TaW2MoS8 (P-6m2, #187)
functional: GFN1-xTB (tight binding)
remark: without LO-TO splitting
highest zone-center phonon frequency: 443 cm⁻¹

CaAl2 (P6/mmm), started as P6/mmm
functional: DFT-LDA
remark: doubtful: it includes the strain energy of another functional's geometry
formation energy: -0.3 eV per atom
lab value: CaAl2 (Fd-3m): formation enthalpy = -100 kJ/mol

Ta2NbN3 (P-6, #174)
functional: DFT (PBE)
lattice constant a: 5.237 Å
lattice constant c: 2.920 Å
density: 11.90 g/cm³
mean distance to the nearest neighbour: 2.090 Å

GeSi2N4 (Cc, #9)
functional: DFT (PBEsol)
remark: doubtful
hole mass (harmonic mean over directions): 1.341 m_e

Ga2TeSe (R3m, #160), pressure: 4 GPa
functional: HSEsol
computed smallest direct gap: 0.893 eV
lab value: GaTe0.5Se0.5 (alloy, monoclinic, C2/m): band gap = 1.8 eV (nanostructure, photoluminescence)

CdHg4Te5 (I-4m2)
functional: r2SCANh
computed band gap: 0.2 eV
lab value: CdHg4Te5 (alloy, F-43m): band gap = 0.15 eV (295 K, standard empirical value)

SnGe (P63mc, #186)
functional: GFN1-xTB (tight binding)
volume: 28 Å³ per atom

InB3N4 (P3m1, #156)
functional: DFT (PBE)
lowest optical phonon at the zone centre (negative if imaginary): 112.7 cm⁻¹

CaBrCl (P2/m, #10), -1.2% (001) biaxial strain
functional: DFT (PBEsol)
longest distance from Br to its first shell of neighbours: 2.889 Å
strain normal to the (001) plane: 1.034 %

CsAuO2 (P63/mmc, #194)
functional: WC
density of states within about 0.2 eV of the Fermi level: 0.432 states/eV per atom

HAlO2 (Cmc21), -0.8% biaxial strain in the (010) plane
functional: PBE+D3(BJ)
lattice constant a: 2.852 Å
lattice constant b: 11.98 Å
lattice constant c: 3.691 Å
density: 3.160 g/cm³
mean distance to the nearest neighbour: 1.444 Å
shortest distance from O to its first shell of neighbours: 1.013 Å
lab value: HAlO2 (Cmc21): a = 2.876, b = 12.24, c = 3.709 Å (diffraction, on the paper's own axes); unstrained HAlO2 (diaspore, Pnma): density = 3.4 g/cm³

Hf4ZnPbC2 (P-6m2)
functional: DFT (PBE)
computed band gap: 0.0 eV

SnSiO4 (Pmn21, #31)
functional: DFT (PBE)
density: 5.700 g/cm³
mean distance to the nearest neighbour: 1.875 Å
lattice constant a: 2.987 Å
lattice constant b: 9.188 Å
lattice constant c: 4.475 Å
mean distance from the Sn site to its 6 nearest neighbours: 2.056 Å

InS (Fm-3m, #225)
functional: r2SCAN meta-GGA
density of states within about 0.2 eV of the Fermi level: 0.469 states/eV per atom

ZrTaNb2N4 (R-3m)
functional: DFT (PBEsol)
volume: 11 Å³ per atom

MoSeTe, 2D sheet, biaxial strain ε∥ = +4.5%
functional: DFT (PBE)
remark: doubtful
density of states within about 0.2 eV of the Fermi level: 0.283 states/eV per atom

Sn9Si7 (Cm, #8), +3.6% (001) biaxial strain
functional: MACE-MPA-0+D3(BJ) (machine-learned potential)
energy relative to the unstrained cell: 14.87 meV/atom
mean in-plane stress, positive in tension: 2.322 GPa

Hf2VN3 (P21/m, #11), FM
functional: HSEsol
net magnetic moment: 0.4 μB per atom

K2AgInCl6 (Fm-3m, #225)
functional: r2SCAN meta-GGA
computed smallest direct gap: 1.548 eV

Lu2Pt8GaSb (R3m, #160), pressure: 10 GPa
functional: DFT (PBEsol)
computed band gap: 0.0 eV

Al5In3P2Bi2Sb4 (Cm, #8)
functional: DFT (PBEsol)
volume: 29 Å³ per atom

HfTiGe2 (Pmma, #51), +1.5% (001) biaxial strain
functional: DFT (PBE)
density of states within about 0.2 eV of the Fermi level: 0.520 states/eV per atom
energy relative to the unstrained cell: 5.651 meV/atom
mean in-plane stress, positive in tension: 3.284 GPa

Hf2ZrSe6 (P-3m1, #164), -2% (0001) biaxial strain
functional: PBE+D3(BJ)
strain normal to the (0001) plane: 0.748 %

Rb2GeS3 (C2/m, #12), +1% (100) biaxial strain
functional: DFT (PBE)
volume: 33 Å³ per atom
lab value: unstrained Rb2GeS3 (C2/m): volume = 30.40 Å³/atom (296 K, diffraction)

NbWCo6 (P-6m2, #187)
functional: MACE-MPA-0 (machine-learned potential)
bulk modulus: 249 GPa

post-perovskite NaNiF3
functional: WC
remark: doubtful: it includes the strain energy of another functional's geometry
formation energy: -2.1 eV per atom

WTi3O8 (C2/m, #12), +1% (001) biaxial strain
functional: DFT (PBEsol)
remark: doubtful: the run may have ended in a false, metastable or unconverged electronic or spin state
net magnetic moment: 0.1 μB per atom

tetragonal BaTiO3 (P4mm), -0.5% biaxial strain in the (001) plane
functional: HSE06 hybrid DFT
computed band gap: 3.2 eV
lab value: unstrained BaTiO3 (P4mm): band gap = 3.2 eV

Hg2SSe (P3m1, #156), using the Cd2SSe cell parameters
functional: DFT (PBEsol)
mean distance to the nearest neighbour: 2.567 Å
mean distance from the Hg site to its 4 nearest neighbours: 2.583 Å

VMoI6 (P-31m, #162)
functional: rVV10
net magnetic moment: 0.5 μB per atom

CaHgSnSe3 (P-6, #174)
functional: DFT (PBE)
volume: 35 Å³ per atom

Ti4Si3Ge (P2/m, #10), +2% (100) biaxial strain
functional: r2SCAN meta-GGA
volume: 15 Å³ per atom